At the vdW-DF level, CH4 (space group I-43m) (at 1.5 GPa) (remark: doubtful) shows a hole conductivity effective mass (directional harmonic mean) of 1.808 m_e.
At the DFT-PBEsol level, Rh4NiFe5 (space group P3m1) shows a net spin moment of 1.37 μB per atom.
At the MACE-MPA-0 (machine-learned potential) level, Ni2Co3Cu3Al2 (space group Pm) shows a G_H of 66.23 GPa, an isotropic Young's modulus in the Voigt–Reuss–Hill (VRH) scheme of 174.1 GPa, a Poisson's ratio ν_H in the Hill approximation of 0.314, a polycrystalline longitudinal sound velocity of 5.701 km/s, a polycrystalline transverse sound velocity of 2.968 km/s and a Debye temperature from elastic constants of 433.1 K.
At the PET-OMAD-S (machine-learned potential) level, MgGeO3 (space group Pbca) (biaxial ε_∥ = -1.5%, (001) plane) (remark: without LO-TO splitting) shows a highest optical phonon frequency at Γ of 898 1/cm. When unstrained MgGeO3 (Pbca) is measured, the highest zone-centre phonon is 903 cm⁻¹ (powder, micro-Raman spectroscopy).
At the DFT-r2SCAN level, TlRhSe2 (space group R-3m) shows an elastic stiffness constant C13 of 43.85 GPa, an elastic stiffness constant C33 of 65.26 GPa, an elastic stiffness constant C44 of 19.92 GPa, a Poisson's ratio ν_H in the Hill approximation of 0.332, a polycrystalline longitudinal sound velocity of 3.271 km/s and a polycrystalline transverse sound velocity of 1.639 km/s.
According to DFT-PBEsol, MnPd2Ga (space group Fm-3m) has an electronic DOS in a window of about ±0.2 eV centered on the Fermi energy of 0.487 states/eV per atom, a mean magnitude of the group velocity on the Fermi surface of 6.430 10⁵ m/s, a degree of spin polarisation around E_F of -20.70 % and a largest single-site spin moment (m_max) of 3.751 μB.
At the HISS level, PdCo3SiGe3 (space group Cm) (biaxially strained by -2.4% in the (100) plane, cell otherwise fixed) shows an electronic DOS in a window of about ±0.2 eV centered on the Fermi energy of 0.202 states/eV per atom, an E_strain of 20.12 meV per atom and a half-trace of the in-plane stress tensor (compression negative) of -11.08 GPa.
According to MACE-MPA-0 (machine-learned potential), rock-salt HfN (space group Fm-3m) has a Debye temperature from elastic constants of 449.3 K. In the lab, it shows a Debye temperature of 291 K (NaCl type, 298 K, diffraction, X-ray Debye-Waller factors).
According to r2SCAN+D3(BJ), AlAsSiS (space group P3m1) (biaxial ε_∥ = -1%, (0001) plane) has a theoretical bandgap energy of 1.37 eV.
According to DFT-r2SCAN, Ca2AlGaN2 (space group P4mm) (remark: doubtful: the k-mesh, or the interpolation on it, may be too coarse) has an electronic DOS in a window of about ±0.2 eV centered on the Fermi energy of 0.137 states/eV per atom.
According to rev-vdW-DF2, Pd2CuSn (space group P4/mmm) has an elastic stiffness constant C13 of 118.1 GPa, an elastic stiffness constant C33 of 184.5 GPa, an elastic stiffness constant C44 of 51.76 GPa, a Poisson's ratio ν_H in the Hill approximation of 0.356, a polycrystalline longitudinal sound velocity of 4.379 km/s and a polycrystalline transverse sound velocity of 2.071 km/s.
According to DFT-PBEsol, NiAuCu2In8 (space group I4/mmm) (remark: doubtful) has an electronic DOS in a window of about ±0.4 eV centered on the Fermi energy of 0.383 states/eV per atom.
According to DFT (LDA), Tl2SCl4Br2 (space group I4/mmm) has an E_form of -0.90 eV atom⁻¹.
According to HSE06+D3, CSe (space group P2_13) (remark: doubtful: two programs disagree under rev-vdW-DF2) has a theoretical E_g (direct) of 4.046 eV.
At the PBE0-1/3 level, Al7P4As3 (space group R3m) shows a theoretical E_g (direct) of 4.159 eV.
According to rVV10, C18H10Cl2O2S2 (space group P-1) (-2.4% strain applied along the [100] axis) (remark: doubtful) has an electron band mass of 6.43 m_e.
At the HSE06+D3(BJ) level, NbVBr6 (space group P-31m) shows a theoretical bandgap energy of 1.23 eV.
According to DFT-HSE06, Th4N2Bi2SO (space group C222) (+1.5% biaxial strain in the (100) plane) has a theoretical E_g (direct) of 0.573 eV, an E_strain of 5.227 meV per atom and a half-trace of the in-plane stress tensor (compression negative) of 2.435 GPa.
According to OFR2, PtCo3Al4 (space group Im-3m) has a mean atomic volume of 12.1 Å3/atom.
According to DFT-PBEsol, Rb4K8SbAsBi2 (space group Imm2) (under 1 GPa pressure) has a mean atomic volume of 40.9 Å3/atom.
According to DFT-HSE06, Hf2Zr2RuRh3 (space group Pm) (Amm2-ordered, unlike-pair fraction 20%) has an electronic DOS in a window of about ±0.4 eV centered on the Fermi energy of 0.361 states/eV per atom.
According to MACE-MPA-0 (machine-learned potential), ZnCuAl4O8 (space group F-43m) (at 8 GPa) has a mean atomic volume of 9.4 Å3/atom.
According to SOGGA, KBaBi (space group F-43m) (remark: without LO-TO splitting) has a highest optical phonon frequency at Γ of 111 1/cm.
At the DFT-r2SCAN level, Ru2NiCuAl2 (space group P4mm) (+0.5% uniaxial strain along [100]) shows a mean atomic volume of 12.6 Å3/atom.